First-principles data

| crystal | symmetry | system | expt. | functional | remark | highest optical phonon frequency at Γ [cm-1] |
|---|---|---|---|---|---|---|
| LaTaO4 | Cmc21 | - | LaTaO4 (P21/c): highest zone-centre phonon = 832 cm⁻¹ (polycrystal, 97.5% dense, infrared reflectivity fit) | DFT (r2SCAN) | without LO-TO splitting | 828 |
| Ba$_{4}$Ge$_{3}$O$_{10}$ | I4/mmm, no. 139 | +0.75% uniaxial strain parallel to [110] | - | PET-MAD-S 1.6+D3(BJ) (machine-learned potential) | without LO-TO splitting | 621 |
| CdGa$_{4}$Bi$_{4}$Te | R3m, no. 160 | - | - | DFT (r2SCAN) | without LO-TO splitting | 194 |
| YCuSeTe | R-3m, no. 166 | - | - | DFT (PBEsol) | without LO-TO splitting | 203 |
| ceria (CeO$_{2}$) | - | applied [001]–[110] shear of +4.5% | unstrained CeO2 (fluorite, Fm-3m): highest zone-centre phonon = 465 cm⁻¹ | r2SCAN+D3(BJ) | without LO-TO splitting | 442 |
| LaAg2Al3 | P6/mmm | - | - | DFT (PBEsol) | without LO-TO splitting | 382 |
| ordered MgBeS$_{0.5}$Se$_{1.5}$ | P3m1, no. 156 | - | - | PET-OMAD-S (machine-learned potential) | without LO-TO splitting | 580 |
| hexagonal close-packed Ru | - | - | - | GFN1-xTB (tight binding) | without LO-TO splitting | 199 |
| RhPtAl$_{2}$ | Pmmm, no. 47 | - | - | MACE-MPA-0 (machine-learned potential) | without LO-TO splitting | 340 |
| V$_{2}$SiO$_{5}$ | I4$_{1}$/amd, no. 141 | uniaxial strain ∥ [001]: -4.5%, transverse dimensions constant | - | MACE-MPA-0 (machine-learned potential) | without LO-TO splitting | 949 |
| RbZnSbI$_{6}$ | P312, no. 149 | - | - | DFT (r2SCAN) | without LO-TO splitting | 155 |
| SOBr$_{2}$ | P2$_{1}$/m, no. 11 | - | - | HSE06+D3(BJ) | without LO-TO splitting | 1255 |
| Al$_{2}$GeSe | I-42d, no. 122 | - | - | DFT-LDA | without LO-TO splitting | 393 |
| polar orthorhombic ZrO$_{2}$ | - | biaxial ε$_{∥}$ = +1%, (010) plane | unstrained ZrO2 (monoclinic, P21/c): highest zone-centre phonon = 753 cm⁻¹ (powder, Raman spectroscopy) | DFT (PBEsol) | without LO-TO splitting | 708 |
| TiNb$_{2}$N$_{3}$ | Cm, no. 8 | - | - | DFT (PBEsol) | without LO-TO splitting | 623 |
| NbGa | Cmcm | -1.5% biaxial strain in the (010) plane, other dimensions held | - | DFT (PBEsol) | without LO-TO splitting | 322 |